DFT results

| Formula | Space group | System | Method | Remark | Result | observed |
|---|---|---|---|---|---|---|
| MoSeTe | P2₁/m, no. 11 | (001) plane strained biaxially by -1.6% | PBE+D3(BJ) | - | volume 22.1 Å³/atom | - |
| NiAsSe | P2₁3, no. 198 | pressure: 8 GPa | rSCAN | - | density of states within about 0.4 eV of the Fermi level 0.446 states/eV per atom | - |
| Al₂BiLaO₆ | R32, no. 155 | - | DFT-r2SCAN | doubtful: it includes the strain energy of another functional's geometry | formation energy -2.98 eV/atom | - |
| CdYCsSe₃ | Cmcm, no. 63 | (010) plane strained biaxially by +1% | DFT-PBE | - | volume 33.3 Å³/atom | unstrained CdYCsSe3 (Cmcm): volume 30.91 Å³/atom (153 K, diffraction) |